1. rhombohedral scandium aluminum gallium oxide (Sc₂AlGaO₆) (R3), +3.6% (0001) biaxial strain, out-of-plane dimension fixed: DFT (LDA) calculated band-gap energy 3.42 eV
2. gallium arsenide (GaAs): GW (G0W0@PBE) calculated band-gap energy 0.84 eV; vs measured: band gap 1.35 eV (cubic)
3. orthorhombic GeSiCSn (Pmn2₁), uniaxial strain ∥ [001]: -1%: GW (G0W0@PBE) calculated band-gap energy 0.60 eV
4. aluminum nitride (AlN): hybrid DFT (HSE06) calculated band-gap energy 5.38 eV; vs measured: band gap 6.28 eV
5. monoclinic Sn₄SSe₃ (Pm), uniaxial strain ∥ [001]: +2%: HSEsol calculated band-gap energy 1.06 eV; vs measured: unstrained Sn4SSe3 (alloy, Pnma): band gap 0.94 eV (300 K)
6. NaCuH2Se2 (Pccm): DFT (r2SCAN) (remark: doubtful: it relaxed to a cell whose proportions differ from the given one's by over 8%) calculated band-gap energy 1.62 eV
7. hexagonal mercury sulfide (HgS) (P6₃mc): DFT-PBEsol calculated band-gap energy 0.00 eV; vs measured: HgS (α (cinnabar), P3121): band gap 2.03 eV (298 K, direct)
8. WTiS2Se2 (P3m1): DFT (LDA) calculated band-gap energy 0.00 eV
9. hexagonal Mg₂PH (P6̄m2), external pressure of 6 GPa: PBEsol+SOC calculated band-gap energy 1.07 eV
10. Sn5S3Se7 (Cm): HSE06@PBE calculated band-gap energy 1.23 eV
11. trigonal niobium titanium nitride (NbTiN₂) (P3m1): DFT-PBE calculated band-gap energy 0.00 eV
12. cubic intermetallic NbCoPb (F4̄3m), +4.5% (110) biaxial strain, out-of-plane dimension fixed: DFT-PBE calculated band-gap energy 0.78 eV